Simulation summary

* C17H10FN3O2 (P-1), at 4.5 GPa: rVV10 lattice parameter a 5.315 Å, lattice parameter b 6.752 Å, length of lattice vector c 15.24 Å, density 1.888 g/cm3, mean nearest-neighbour distance 1.187 Å, shortest F–neighbor distance in the first coordination shell 1.376 Å; vs observed: C17H10FN3O2 (P-1): a = 5.803, b = 7.565, c = 15.752 Å (single crystal, 293 K, single-crystal X-ray diffraction, on the paper's own axes)